Calculated properties

We ran DFT-PBE on Ba2GeTe3 [P-3m1, No. 164] and found that its enthalpy of formation is -1.24 eV/atom.

We ran HSE06@PBE on a sheet of Sb2O2ClBr (+4.8% uniaxial strain in its plane, at right angles to a shortest lattice vector) and found that its ionization potential is 7.16 eV.

We ran SevenNet-l3i5 (machine-learned potential) on LaAgO3 [Pm-3m, No. 221] and found that its mean atomic volume is 13.9 A^3/atom.

When Ru2CoPtSi8 [R3m, No. 160] is calculated with MACE-MPA-0 (machine-learned potential) (remark: doubtful: it relaxed to a cell whose proportions differ from the given one's by over 8%), the elastic stiffness constant C11 is 184.4 GPa, the elastic stiffness constant C12 is 139.9 GPa, the elastic stiffness constant C13 is 148.9 GPa, the elastic stiffness constant C33 is 204.8 GPa and the elastic stiffness constant C44 is 14.21 GPa.

We ran PET-OMAD-S (machine-learned potential) on PbGe7 [P3m1] (at 3 GPa) and found that its mean atomic volume is 23.7 A^3/atom.

We ran DFT (r2SCAN) on Ag2CuSn [P3m1, No. 156] (at 2 GPa) (remark: doubtful) and found that its electronic DOS in a window of about ±0.4 eV centered on the Fermi energy is 0.336 states/eV per atom.

We ran PBE+D3 on AlCl3 [C2/m, No. 12] (+2.4% biaxial strain parallel to (001), zero out-of-plane strain) and found that its theoretical energy gap is 4.90 eV.

When ordered CdSe0.25Te0.75 [P3m1, No. 156] is calculated with HSE06+D3(BJ), the theoretical energy gap is 1.26 eV.

When TaWN2 [Pmm2, No. 25] (-1.5% equibiaxial strain in (001)) is calculated with DFT (r2SCAN), the longest W–neighbour distance in the first coordination sphere is 2.199 Å and the relative change in the (001) interplanar spacing is 0.985 %.

As measured, InTe (Fm-3m) has a volume of 29.22 Å³/atom (diffraction). We ran PBE+D3(BJ) on InTe [R3m, No. 160] and found that its mean atomic volume is 34.8 A^3/atom.

We ran PBE+D3(BJ) on ordered InTe0.375Se0.375S0.25 [P3m1, No. 156] (+2.4% strain along the [1-100] axis, no transverse cell relaxation) and found that its mean nearest-neighbour distance is 2.713 Å, its shortest bond length from S to its first coordination sphere is 2.600 Å and its longest S–neighbour distance in the first coordination sphere is 2.620 Å.

We ran PET-OMAD-S+D3(BJ) (machine-learned potential) on InGaSeTe [Cm] and found that its enthalpy of formation is -0.32 eV/atom.